Task: estimate the r2SCAN result for HfZrO4 (Pc).
Answer: volume 11 Å³/atom

Task: estimate the r2SCAN+rVV10 result for Ca3Ta2O8 (R-3m).
Answer: volume 14 Å³/atom

Task: estimate the PBEsol result for Pd9AlIn2 (Immm).
Answer: volume 15 Å³/atom

Q: What does PBEsol give for BaCrF6 (R-3m) (P = 4 GPa)?
A: The volume is 13 Å³/atom.
Measurements on BaCrF6 (R-3m) at ambient pressure find a volume of 13.83 Å³/atom (diffraction).

Q: What does HISS give for Zn2ZrN2 (P-3m1)?
A: The volume is 13 Å³/atom.

Task: estimate the HSE12s result for SrPdAs (P63/mmc).
Answer: volume 24 Å³/atom

Q: What does r2SCAN give for CaZrNb2B8 (Immm)?
A: The volume is 10 Å³/atom.

Q: What does HSE12+SOC give for Ba2ZnCd (Fm-3m)?
A: The volume is 37 Å³/atom.